Task: estimate the r2SCAN+rVV10 result for the Hᵢ[0] defect in trigonal Bi₂Pb₂S₃Po₂ (P-3m1) (36-atom simulation cell) (remark: doubtful: the cell's symmetry or starting geometry may have kept it from a lower structure).
Answer: theoretical largest spacing between adjacent energy levels near the Fermi level 0.312 eV and theoretical occupied-unoccupied gap 0.312 eV

Task: estimate the DFT-PBEsol result for In substituting for Cu in 2H-ScCuO2 (P63/mmc) (1 in 8).
Answer: theoretical largest spacing between adjacent energy levels near the Fermi level 0.994 eV and theoretical occupied-unoccupied gap 0.994 eV
When undoped ScCuO2 (phase not stated) is measured, the optical gap is 3.3 eV.

Task: estimate the GFN1-xTB (tight binding) result for the B_Si defect (site 2 of 3) in rhombohedral Si₇CGe₆ (R3) (substitution level 1/14).
Answer: theoretical largest spacing between adjacent energy levels near the Fermi level 0.426 eV and theoretical occupied-unoccupied gap 0.000 eV

Q: What does DFT-r2SCAN give for tetragonal ordered Ga₀.₂Al₀.₈As₀.₆Sb₀.₄ (I-4m2)?
A: The theoretical largest spacing between adjacent energy levels near the Fermi level is 1.264 eV and the theoretical occupied-unoccupied gap is 1.264 eV.

Task: estimate the r2SCAN+D4 result for hexagonal ZnKP (P-6m2).
Answer: theoretical largest spacing between adjacent energy levels near the Fermi level 1.209 eV and theoretical occupied-unoccupied gap 1.209 eV

Q: What does DFT-r2SCAN give for Hg substituting for Cu in chalcopyrite CuAlS2 (I-42d) (10% Hg)?
A: The theoretical largest spacing between adjacent energy levels near the Fermi level is 1.196 eV and the theoretical occupied-unoccupied gap is 0.216 eV.
Experimentally, undoped CuAlS2 (chalcopyrite, I-42d) has a band gap of 3.49 eV (300 K, direct, electroreflectance).

Q: What does LDA+U give for a sheet of NpSeO₅ (remark: doubtful)?
A: The theoretical largest spacing between adjacent energy levels near the Fermi level is 2.785 eV.

Q: What does CAM-B3LYP give for SrTeO3 (P21/c)?
A: The theoretical largest spacing between adjacent energy levels near the Fermi level is 8.206 eV and the theoretical occupied-unoccupied gap is 8.206 eV.

Q: What does GW (G₀W₀@r2SCAN) give for Zn substituting for Cu (site 2 of 3) in Ag3Cu3P2S8 (P1) (1 in 6) (remark: doubtful)?
A: The theoretical largest spacing between adjacent energy levels near the Fermi level is 0.720 eV.
Experiment gives undoped Ag1.5Cu1.5PS4 (alloy, Pmn21) a band gap of 2.37 eV (diffuse reflectance).

Q: What does HSEsol give for the W_Cu defect in rhombohedral beta-CuCNS (substitution level 1/8) (remark: doubtful)?
A: The theoretical largest spacing between adjacent energy levels near the Fermi level is 0.819 eV.
In experiments on undoped CuCNS (beta, hexagonal (rhombohedral), R3m), the band gap is 3.6 eV (powder, UV-visible absorption).

Task: estimate the LAK result for the Nb_Sn defect in tetragonal SnMgN₂ (I-42d) (substitution level 1/8).
Answer: theoretical largest spacing between adjacent energy levels near the Fermi level 2.029 eV and theoretical occupied-unoccupied gap 0.000 eV
In the lab, undoped SnMgN2 (alloy, Fm-3m) shows a band gap of 2.3 eV.

Task: estimate the DFT-HSE06 result for hexagonal SnCuLa₃S₇ (P6₃).
Answer: theoretical largest spacing between adjacent energy levels near the Fermi level 2.967 eV and theoretical occupied-unoccupied gap 2.967 eV